Calculated properties

## Ga4TeSeS2 (P3m1)
rVV10 results
remark: doubtful: the gap is so narrow that the bands may be inverted
hole eff. mass (directional harmonic avg.): 0.261 m_0

## BeIBr (No. 46), (001) in-plane biaxial strain of -1.2%
r²SCAN+D3(BJ) results
first-shell I bond distance (max.): 2.412 Å
strain perpendicular to the (001) plane: 1.068 %

## corundum-type Mg4Ta2O9 (P-3c1)
PBEsol results
remark: doubtful
hole eff. mass (directional harmonic avg.): 2.724 m_0

## 6H-SiC (P63mc), started as P63mc
Vashishta (force field) results
V/N: 10 Å³ per atom
experiment: volume = 10.36 Å³/atom (6-layer polytype, diffraction)